First-principles data

Ga3AgSn (R3m) by PET-OMat-S (machine-learned potential) (remark: doubtful: it relaxed to a cell whose proportions differ from the given one's by over 8%) => lowest zone-center optical phonon frequency (negative if imaginary) 37.38 cm^-1
Cd2AsCl (#156) by LDA (remark: doubtful) => elastic stiffness c44 6.55 GPa, polycrystalline Poisson's ratio ν (Hill average) 0.379, longitudinal acoustic velocity (polycrystalline average) 3.165 km s⁻¹, polycrystalline transverse sound velocity 1.396 km s⁻¹, θ_D from the mean sound velocity 154.8 K
GaAlPSb (#24), +5.4% [100]/[001] shear strain by PBE => electron effective mass 0.08 m₀
wurtzite indium nitride (#186), +2.4% biaxial strain parallel to (0001), zero out-of-plane strain by PBE (remark: without LO-TO splitting) => top zone-centre optical mode 508 cm^-1 [lab value: InN (F-43m): highest zone-centre phonon 457 cm⁻¹ (film, Raman scattering)]
InPS3 (#71) by HSE06 => computed minimum direct band gap 2.715 eV
W3MoSe8 (#44), -1.5% isotropic strain within the (010) plane by GFN1-xTB (tight binding) (remark: doubtful) => m_h* (harmonic average over directions) 0.927 m₀
α-cristobalite GeO2 (P41212) by LAK (remark: doubtful: the cell may not be fully relaxed) => computed energy band gap 4.08 eV [lab value: GeO2 (rutile, P42/mnm): band gap 4.68 eV (10 K, optical absorption)]
ScAlP2 (R-3m) by PET-OMAD-S (machine-learned potential) => E_f -0.90 eV/atom